- BiNiO3 (R3c), +1.5% biaxial strain in the (11-20) plane: SevenNet-l3i5 (machine-learned potential) E_strained − E_unstrained 2.792 meV/atom, avg. in-plane stress (+ = tension) 2.328 GPa
- CaF2-type NiSi2, under uniaxial strain of -2.4% in the [001] direction: PET-OMAD-S (machine-learned potential) volume per atom 13 A^3/atom [experimental value: unstrained NiSi2 (Fm-3m): volume 13.17 Å³/atom (diffraction)]
- PbSi3C2Ge2 (Pm), +2% uniaxial strain along [001]: SevenNet-0 (machine-learned potential) volume per atom 17 A^3/atom
- tetragonal WSi2 (I4/mmm): PET-OMAD-S (machine-learned potential) energy difference ΔE with respect to the P6222 phase -58.06 meV/atom
- MoS2, two-dimensional (2D) nanosheet: GFN1-xTB (tight binding) mean 2D Young's modulus 78.83 N/m
- trigonal GeSSe (P3m1): PBE+D3(BJ) volume per atom 21 A^3/atom
- MnFePtNi5 (Immm): DFT (PBEsol) formation energy per atom -0.1 eV/atom
- Ag2Ni3 (R-3m): DFT (PBEsol) spin polarisation of the electronic states near the Fermi level -68.81 %
- WMoS2Se2 (P3m1), -4.5% biaxial strain in the (0001) plane, other dimensions held: DFT (LDA) computed electronic band gap 0.7 eV [experimental value: WMoS2Se2 (alloy, P63/mmc): optical gap 1.74 eV (nanostructure, UV-Vis absorbance)]
- rutile NiF2, biaxially strained by -1.6% in the (001) plane: DFT (r2SCAN) computed minimum direct band gap 3.137 eV [experimental value: unstrained NiF2 (P42/mnm): band gap 9.0 eV]
- orthorhombic ordered AlP0.25As0.5Sb0.25 (Amm2): PBE+D3(BJ) volume per atom 24 A^3/atom
- cubic GaSb3N4 (P-43m): PET-OMAD-S (machine-learned potential) (remark: without LO-TO splitting) maximum zone-center phonon frequency (no LO-TO splitting) 463 cm⁻¹
- PbO (Pmn21), +1.6% biaxial strain in the (010) plane, other dimensions held: rev-vdW-DF2 computed minimum direct band gap 1.895 eV [experimental value: unstrained PbO (P4/nmm): smallest direct gap 2.84 eV (300 K, optical absorption)]
- rhombohedral CuAg2Co (R3m): EAM (force field) wavenumber of the lowest-lying optical phonon at the Brillouin zone centre (negative if imaginary) 58.48 cm⁻¹
- tetragonal B2AsSb (P-4m2): DFT (PBEsol) volume per atom 16 A^3/atom
- orthorhombic CdSrK2Sb2 (Pmc21): DFT (PBEsol) volume per atom 33 A^3/atom
- trigonal ZrHf2BC2 (P3m1), under uniaxial strain of +2% in the [0001] direction: DFT (PBE) volume per atom 13 A^3/atom
- CuSbBr2I2 (P2/m), at 1.5 GPa: hybrid DFT (HSE06) computed electronic band gap 1.2 eV
- rhombohedral ordered Sn0.1Si0.9 (R3m): DFT (PBE) D_calc 2.833 g/cm^3, avg. NN distance rNN 2.384 Å, unit cell dimension a 3.943 Å, c lattice constant 48.52 Å, avg. NN distance at the Sn site (4 neighbors) 2.539 Å
- orthorhombic TaAlO4 (Cmmm): LAK volume per atom 10 A^3/atom [experimental value: TaAlO4 (C2/m): volume 11.73 Å³/atom (diffraction)]
- hexagonal In2Ca (P63/mmc): DFT (PBEsol) volume per atom 26 A^3/atom
- trigonal AlWZrC (P3m1), P3m1 configuration, 33% heteroatomic pairs: SevenNet-l3i5 (machine-learned potential) aggregate shear-wave velocity VS 2.548 km s⁻¹, Debye temperature derived from elastic moduli 343.3 K
- hexagonal La2O3 (P-3m1): PBE+D3(BJ)-ATM ε(0) 28 [experimental value: static permittivity 30 (approximate value)]
- HgSO4 (F-43m): PBE+D3(BJ) conduction-band effective mass 0.41 m_e
- rutile GeO2 (P42/mnm), under uniaxial strain of +1% in the [001] direction: HSE06@PBE computed minimum direct band gap 3.350 eV [experimental value: unstrained GeO2 (rutile, P42/mnm): band gap 4.6 eV (single crystal, spectroscopic ellipsometry)]
- ordered Zr0.5Ti0.5Te2, two-dimensional (2D) nanosheet, -3% equibiaxial in-plane strain: DFT (LDA) (remark: doubtful) DOS within ~0.2 eV of EF 0.456 states/eV per atom
- MgCdSe2 (P3m1): PET-OMAD-S (machine-learned potential) volume per atom 27 A^3/atom
- orthorhombic GaIn2P3 (Imm2), under uniaxial strain of -2.4% in the [001] direction: GW (G₀W₀@PBE) computed minimum direct band gap 1.464 eV
- rhombohedral HfNb2TaC3 (R3m), using the TaNb2VC3 cell parameters: DFT (PBEsol) DOS within ~0.2 eV of EF 0.378 states/eV per atom
- trigonal Cd3S2Se (P3m1): DFT (PBEsol) unit cell dimension a 4.182 Å, c lattice constant 10.26 Å, D_calc 5.132 g/cm^3, avg. NN distance rNN 2.542 Å
- trigonal ordered CdSe0.5Te0.5 (P3m1): DFT (PBEsol) (remark: without LO-TO splitting) maximum zone-center phonon frequency (no LO-TO splitting) 176 cm⁻¹
- tetragonal ZrBaS2F2 (P4mm): SevenNet-0 (machine-learned potential) (remark: without LO-TO splitting) maximum zone-center phonon frequency (no LO-TO splitting) 397 cm⁻¹